DFT results

We ran DFT-r2SCAN on Ta$_6$Nb$_3$Mo in P2$_1$/m and found that its theoretical energy band gap is 0.00 eV.
When BiSbTe3 in R3m is calculated with DFT-HSE06, the theoretical smallest direct band-gap energy E$_g$,dir is 0.64 eV.
We ran DFT-PBEsol on gamma-Nb$_4$N$_3$ and found that its B$_0$ is 305 GPa.
When Cs$_4$Cu$_3$F$_{10}$ in C2/m is calculated with r²SCAN+U+rVV10, the heat of formation is -2.48 eV/atom.
We ran band alignment in G0W0 (on r²SCAN's bands) on ordered ZnTe$_{0.5}$Se$_{0.5}$ (11$\bar{2}$0) in R3m and found that its E$_{vac}$ − E$_{VBM}$ (G0W0, lowest-energy surface) is 6.13 eV and its electron affinity χ at the G_0W_0 level is 4.25 eV.
When the (331) surface of Ti2MoIr in Fm-3m is calculated with r²SCAN+rVV10, the workfunction is 4.20 eV.
When RbDyO$_2$ in R$\bar{3}$m is calculated with DFT-r2SCAN, the mean atomic volume is 17.1 Å3/atom. In experiments on RbDyO2 (R-3m), the volume is 16.96 Å³/atom (diffraction).
When ScBC in P6$_3$/mmc is calculated with DFT-r2SCAN, the surface energy of the most stable facet and termination is 1.79 J/m2 and the work function ϕ of the energetically favoured termination of the easiest-to-form crystal face is 5.38 eV.
We ran DD-r²SCANH with spin-orbit coupling on Zn$_2$SnSiP$_4$ in I$\bar{4}$ and found that its theoretical energy band gap is 1.94 eV.
When Zr$_2$CoSi$_2$ in C2/m is calculated with r²SCAN+rVV10, the largest local moment is 0.91 μB, the saturation magnetic polarisation J$_s$ is 0.00 T, the unsigned degree of spin polarisation at E$_F$ is 0.00 % and the energy change from FM to the most stable non-FM ordering is -11 meV per magnetic atom.
When TlFe(BO3)2 in R-3 is calculated with r²SCAN+U, the density ρ is 6.14 g cm⁻³ and the energy relative to competing phases is -5 meV/atom.
When Zr3PbC in Cmcm is calculated with r²SCAN+rVV10, the mean atomic volume is 19.3 Å3/atom.
When chalcopyrite AgGaSe2 in I-42d is calculated with the study of doping limits (r²SCAN, against HSE06's band edges), the n-type doping limit below the conduction band minimum is 0.26 eV, the p-type doping limit relative to the valence band maximum is -0.25 eV and the higher of the two doping limits, each measured into the gap from its band edge is 0.26 eV.
When gamma-B (112) is calculated with r²SCAN+rVV10 (remark: about 0.4 eV less on a face of like energy), the χ (semilocal DFT) is 4.00 eV and the semi-local DFT ionization potential (IP) is 5.60 eV.
We ran a search for surface states (r²SCAN) on Zn$_2$GeSiN$_4$ in P2$_1$ and found that its theoretical extent of unoccupied surface states into the band gap is 0.37 eV, its theoretical extension of filled surface states into the gap from the valence band edge is 0.22 eV and its theoretical part of the energy gap E$_g$ taken up by surface states is 0.59 eV.
We ran DFT-r2SCAN on ZrNi$_2$Rh in P4/mmm and found that its mean atomic volume is 13.7 Å3/atom.